1. Sn3STe5 (P3m1): rev-vdW-DF2 (remark: doubtful) atomic volume 29.4 Å³/atom
2. Al8W (I4/mmm), -1% equibiaxial strain in (001): HSE06 hybrid DFT atomic volume 15.6 Å³/atom
3. AlAgMg2Te4 (I-42m): HSE06 hybrid DFT atomic volume 32.2 Å³/atom
4. Cr5Ta3 (Cmmm), ε_[010] = +3%, uniaxial: PET-OMAD-S (machine-learned potential) atomic volume 13.7 Å³/atom
5. CoTa2 (I4/mcm), ε_[110] = -3%, uniaxial: r2SCAN meta-GGA atomic volume 15.2 Å³/atom; vs expt.: unstrained CoTa2 (I4/mcm): volume 15.49 Å³/atom (diffraction)
6. Sn13C (I-4m2), under an applied pressure of 1 GPa: PET-MAD-S 1.6 (machine-learned potential) atomic volume 31.4 Å³/atom
7. Ga7N3As4 (R3m): DFT (PBEsol) atomic volume 17.5 Å³/atom
8. Cd2Zn2S3Se (Pmm2): DFT (PBEsol) atomic volume 22.7 Å³/atom
9. ScGe2 (scandium digermanide) (Cmcm): PET-OMAD-S (machine-learned potential) atomic volume 17.7 Å³/atom
10. GaRhPu (P-62m): HSE06 hybrid DFT (remark: not the ground state) atomic volume 19.6 Å³/atom
11. CuCo2Ta (Fm-3m): r2SCAN meta-GGA atomic volume 12.2 Å³/atom
12. Sn3La4 (R-3): r2SCAN meta-GGA atomic volume 34.2 Å³/atom